Simulation summary

formula  symmetry  functional  volume [Å3/atom]  experiment
Pr3Ga3Ge2O10S3  #190  DFT (PBEsol)  15  -
Na2Ti2As2O  #139  DFT-LDA  17  -
Mn4Nb2O9  #165  DFT (PBEsol)  11  volume = 11.74 Å³/atom (diffraction)
stibnite Sb2S3  Pnma  vdW-DF3-opt2  24  volume = 24.37 Å³/atom (diffraction)